PET-OMat-S (machine-learned potential) gives Ru7Al (Fm-3m) a cell volume per atom of 13.9 A^3/atom. DFT (LDA) predicts that CrSiTe3 (R-3) has a net magnetization of 0.60 μB per atom. Experiment gives CrSiTe3 (R-3) a saturation moment per atom of 0.56 μB (single crystal, 2 K, vibrating sample magnetometry). DFT (LDA) predicts that HfScZn2 (Fm-3m) (remark: without LO-TO splitting) has an ω_max(Γ) of 235 cm-1. DFT (LDA) gives LiInSi2O6 (C222) a calculated lowest direct bandgap of 3.678 eV. DFT-PBEsol predicts that Ti4N3 (Cmmm) (-0.75% strain applied along the [010] axis) (remark: without LO-TO splitting) has an ω_max(Γ) of 650 cm-1. MACE-MPA-0 (machine-learned potential) gives Rb2CuBi (Cmcm) a cell volume per atom of 39.0 A^3/atom. DFT-PBEsol gives MgSbSe2I (C2/m) a static dielectric constant ε_0 of 27.8. DFT-HSE06 gives Ba3Sc2ZrO9 (P-3m1) (+4.5% biaxial (11-20) strain at constant perpendicular cell length) a calculated bandgap energy of 0.00 eV.